Simulation summary

PET-MAD-S 1.6 (machine-learned potential) run on Rh2Pd7 (space group P-31m) finished: cell volume per atom = 14.6 Å³/atom
DFT-PBEsol run on ordered Ba0.5Sr0.25Ca0.25Se (space group P2/m) finished: cell volume per atom = 31.2 Å³/atom
DFT-PBEsol run on Ru6Pt (space group R-3m) finished: cell volume per atom = 13.6 Å³/atom
DFT-PBEsol run on Al2In2NPAs2 (space group Pmm2) finished: cell volume per atom = 20.8 Å³/atom
DFT-r2SCAN run on ordered CaAl0.5Ga1.5B2O7 (space group R3) finished: cell volume per atom = 13.6 Å³/atom
DFT-r2SCAN run on SrPtAuAl5 (space group Imm2) finished: cell volume per atom = 19.2 Å³/atom
SOGGA run on CoPTe (space group Pbca) finished: cell volume per atom = 16.1 Å³/atom
DFT-PBEsol run on RbSc5Te2Se6 (space group Cm) finished: cell volume per atom = 26.6 Å³/atom
PET-MAD-S 1.6 (machine-learned potential) run on ZrAu2 (space group I4/mmm) finished: cell volume per atom = 18.9 Å³/atom
EAM (force field) run on TiNiAl5 (space group P4/mmm) (remark: doubtful: it relaxed to a cell whose proportions differ from the given one's by over 8%) finished: cell volume per atom = 17.3 Å³/atom
BEEF-vdW run on ordered Hg0.75Zn0.25Te (space group Pc) finished: cell volume per atom = 36.1 Å³/atom
MS0 run on ordered Mo0.5W0.5Pt2Si3 (space group Pm) finished: cell volume per atom = 14.5 Å³/atom
DFT-PBEsol run on CdSnO3 (space group R3c) finished: cell volume per atom = 12.4 Å³/atom
DFT-PBEsol run on HfTiTaFe (space group Fmmm) (remark: doubtful: it relaxed to a cell whose proportions differ from the given one's by over 8%) finished: cell volume per atom = 16.0 Å³/atom
DFT-r2SCAN run on La8Al2Ge (space group C2/m) finished: cell volume per atom = 31.3 Å³/atom
DFT-r2SCAN run on Nb4Sn3 (space group I4/mmm) finished: cell volume per atom = 19.6 Å³/atom
PET-OMAD-S (machine-learned potential) run on ZrSi (space group C2/c) finished: cell volume per atom = 17.3 Å³/atom; vs experimental value: ZrSi (Cmcm): volume 17.49 Å³/atom (diffraction)
PET-OMat-S (machine-learned potential) run on HgZn2SSe2 (space group Imm2) finished: cell volume per atom = 24.6 Å³/atom
DFT-PBEsol run on VCo5 (space group Cmmm) (remark: doubtful) finished: cell volume per atom = 10.5 Å³/atom
DFT-PBEsol run on Mn3C (space group Pnma) finished: cell volume per atom = 8.8 Å³/atom
DFT-r2SCAN run on ordered Y2Ni4Al0.5Ga0.5Ge3 (space group I-42m) finished: cell volume per atom = 15.7 Å³/atom
DFT-PBEsol run on In5As2Sb3 (space group Cm) finished: cell volume per atom = 32.0 Å³/atom
PET-OMAD-S (machine-learned potential) run on Al2AsN (space group Cm) finished: cell volume per atom = 15.5 Å³/atom
DFT-PBEsol run on Ru3Co4Rh (space group Pmm2) finished: cell volume per atom = 11.9 Å³/atom
DFT-r2SCAN run on TcP3 (space group Pnma) finished: cell volume per atom = 15.4 Å³/atom
r2SCAN+D3(BJ) run on YNb2O6 (space group C2/m) finished: cell volume per atom = 13.5 Å³/atom
DFT-HSE06 run on Ti2N2S (space group Cmc21) finished: cell volume per atom = 18.0 Å³/atom
DFT-r2SCAN run on NiPd7Al8 (space group R3) finished: cell volume per atom = 14.1 Å³/atom
DFT (LDA) run on AgZnGaS3 (space group P1) finished: cell volume per atom = 19.8 Å³/atom
DFT-r2SCAN run on Pb8Bi4I3Br (space group R-3m) finished: cell volume per atom = 37.1 Å³/atom
DFT-HSE06 run on Cs2KInBr4 (space group I4/mmm) finished: cell volume per atom = 44.0 Å³/atom
MACE-MPA-0 (machine-learned potential) run on BaSrPtO3 (space group C2/m) finished: cell volume per atom = 16.9 Å³/atom